formula	symmetry	case	measured	theory	remark	result
antiperovskite CdCNi3	Pm-3m	-	-	WC	-	density of states N(E) averaged over approximately E_F ± 0.2 eV 0.851 states/eV per atom
B2 AlPd	Pm3̄m, No. 221	at 20 GPa	AlPd (Pm-3m) at ambient pressure: melting point = 1918 K	DFT (r2SCAN)	-	density of states N(E) averaged over approximately E_F ± 0.2 eV 0.282 states/eV per atom; average Fermi velocity 10.64 10⁵ m/s; T_m 2685 K
Pb2BiNbO6	P4/mmm	on the lattice of Ba2BiNbO6	-	DFT (PBE)	-	density of states N(E) averaged over approximately E_F ± 0.2 eV 0.162 states/eV per atom
Al₂BrN	P6̄m2, No. 187	-	-	DFT-LDA	-	density of states N(E) averaged over approximately E_F ± 0.2 eV 0.090 states/eV per atom
CGePbSn	P4̄m2, No. 115	-1.6% biaxial strain parallel to (001)	-	PBE+D3(BJ)	doubtful	density of states N(E) averaged over approximately E_F ± 0.2 eV 0.229 states/eV per atom; energy relative to the unstrained structure 3.059 meV/atom
TaNbC2	P-6m2	-	-	DFT (PBEsol)	-	density of states N(E) averaged over approximately E_F ± 0.2 eV 0.437 states/eV per atom; average Fermi velocity 6.072 10⁵ m/s
CIn₄N₃	Pm3̄m, No. 221	in the unit cell of Zr₄CN₃	-	DFT (PBE)	-	density of states N(E) averaged over approximately E_F ± 0.2 eV 0.301 states/eV per atom
NbReSSe₃	P3m1, No. 156	-	-	PBE+D3(BJ)	-	density of states N(E) averaged over approximately E_F ± 0.2 eV 0.735 states/eV per atom; spin polarization P close to the Fermi level 7.50 %; largest local magnetic moment (spin contribution) 0.189 μ_B
Al₂CoNi	Cmcm, No. 63	-	-	DFT (PBEsol)	-	density of states N(E) averaged over approximately E_F ± 0.2 eV 0.719 states/eV per atom; largest local magnetic moment (spin contribution) 0.001 μ_B
Cd₂Se₂SnTe	P3m1, No. 156	at 3 GPa	-	DFT (PBEsol)	-	density of states N(E) averaged over approximately E_F ± 0.2 eV 0.151 states/eV per atom
InSe	P63/mmc	-	-	DFT (PBE)	-	density of states N(E) averaged over approximately E_F ± 0.2 eV 0.348 states/eV per atom; average Fermi velocity 7.300 10⁵ m/s; relative energy E_rel (reference: I4/mcm structure) 33.09 meV/atom
AgSi₂Zr	P4/nmm, No. 129	[110], [001] shear strain component = +5.4%	-	DFT (PBE)	-	density of states N(E) averaged over approximately E_F ± 0.2 eV 0.406 states/eV per atom; energy relative to the unstrained structure 11.75 meV/atom; shear stress 3.984 GPa
tetragonal Ba122	I4/mmm, No. 139	-0.8% [001] uniaxial strain	-	DFT (PBEsol)	-	density of states N(E) averaged over approximately E_F ± 0.2 eV 0.607 states/eV per atom; energy relative to the unstrained structure 0.149 meV/atom; σ (uniaxial, tension positive) -0.450 GPa
CrHfN₃Zr	Imm2, No. 44	at 2 GPa	-	DFT (PBE)	doubtful	density of states N(E) averaged over approximately E_F ± 0.2 eV 0.423 states/eV per atom
tetrataenite (FeNi)	-	+2% [001] uniaxial strain	unstrained Fe0.5Ni0.5 (alloy, Fm-3m): ordered moment = 2.6 μB (for Fe, neutron diffraction and magnetometry)	revPBE	-	density of states N(E) averaged over approximately E_F ± 0.2 eV 0.650 states/eV per atom; average Fermi velocity 4.633 10⁵ m/s; spin polarization P close to the Fermi level -49.66 %; largest local magnetic moment (spin contribution) 2.694 μ_B; energy relative to the unstrained structure 2.790 meV/atom; σ (uniaxial, tension positive) 4.138 GPa
C₄Ta₂TiV	C2/m, No. 12	-1% [010] uniaxial strain	-	DFT (PBE)	-	density of states N(E) averaged over approximately E_F ± 0.2 eV 0.402 states/eV per atom
Au₂Bi₂Pb	Cmcm, No. 63	in the unit cell of Au₂PbSb₂	-	r²SCAN+SOC	-	density of states N(E) averaged over approximately E_F ± 0.2 eV 0.483 states/eV per atom
hexagonal close-packed tantalum	-	-	-	DFT (PBEsol)	-	density of states N(E) averaged over approximately E_F ± 0.2 eV 1.259 states/eV per atom; energy relative to the body-centred cubic (bcc) structure 288.5 meV/atom
B₄CoFeMo₄	P4/m, No. 83	-2% biaxial strain parallel to (110)	-	DFT (PBE)	-	density of states N(E) averaged over approximately E_F ± 0.2 eV 0.560 states/eV per atom; spin polarization P close to the Fermi level -16.96 %; largest local magnetic moment (spin contribution) 1.763 μ_B; energy relative to the unstrained structure 16.03 meV/atom; average of the two in-plane principal stresses (tension taken as positive) -12.34 GPa
NbSe₂Te₂Y	P6̄m2, No. 187	-	-	r²SCAN+D3(BJ)	doubtful	density of states N(E) averaged over approximately E_F ± 0.2 eV 0.902 states/eV per atom
Cu₃Ni	R3̄m, No. 166	+1% biaxial strain parallel to (0001)	-	DFT (PBEsol)	-	density of states N(E) averaged over approximately E_F ± 0.2 eV 0.518 states/eV per atom; average Fermi velocity 5.413 10⁵ m/s; energy relative to the unstrained structure 2.201 meV/atom; average of the two in-plane principal stresses (tension taken as positive) 3.308 GPa
hcp copper	P6₃/mmc, No. 194	relaxed from P3̄m1	-	DFT (PBEsol)	-	density of states N(E) averaged over approximately E_F ± 0.2 eV 0.340 states/eV per atom; average Fermi velocity 9.401 10⁵ m/s
AuIn₃Ni₄	P6̄m2, No. 187	-	-	DFT (r2SCAN)	-	density of states N(E) averaged over approximately E_F ± 0.2 eV 0.607 states/eV per atom; spin polarization P close to the Fermi level -36.04 %; largest local magnetic moment (spin contribution) 0.871 μ_B
SnSi4C3Ge2	R3m	at 4.5 GPa	-	r²SCAN+rVV10	-	density of states N(E) averaged over approximately E_F ± 0.2 eV 0.146 states/eV per atom
ScTaFe3Pt3	P-4m2	+2% biaxial strain in the (001) plane, other dimensions held	-	AM05	-	density of states N(E) averaged over approximately E_F ± 0.2 eV 0.672 states/eV per atom; spin polarization P close to the Fermi level -88.54 %; largest local magnetic moment (spin contribution) 2.249 μ_B
Se₅V₂	I4/mmm, No. 139	at 1.5 GPa	-	DFT (r2SCAN)	-	density of states N(E) averaged over approximately E_F ± 0.2 eV 0.692 states/eV per atom
N₄Ti₃Zr	Pm3̄m, No. 221	-2% [001] uniaxial strain	-	LDA (VWN)	-	density of states N(E) averaged over approximately E_F ± 0.2 eV 0.407 states/eV per atom
AsNbPTa	Imm2, No. 44	at 7.5 GPa	-	DFT (PBE)	-	density of states N(E) averaged over approximately E_F ± 0.2 eV 0.161 states/eV per atom
Cu₃Te₂	P4mm, No. 99	-	-	RPBE	-	density of states N(E) averaged over approximately E_F ± 0.2 eV 0.386 states/eV per atom
CoCuNi₂	C2/m, No. 12	-	-	DFT-LDA	-	density of states N(E) averaged over approximately E_F ± 0.2 eV 1.102 states/eV per atom; average Fermi velocity 2.520 10⁵ m/s; spin polarization P close to the Fermi level -67.77 %; largest local magnetic moment (spin contribution) 1.565 μ_B
Ni₃PdSi₄	Pm, No. 6	+2.4% [001] uniaxial strain	-	DFT (PBE)	-	density of states N(E) averaged over approximately E_F ± 0.2 eV 0.290 states/eV per atom
HfRhSn	P-62m	-	-	DFT (r2SCAN)	-	density of states N(E) averaged over approximately E_F ± 0.2 eV 0.470 states/eV per atom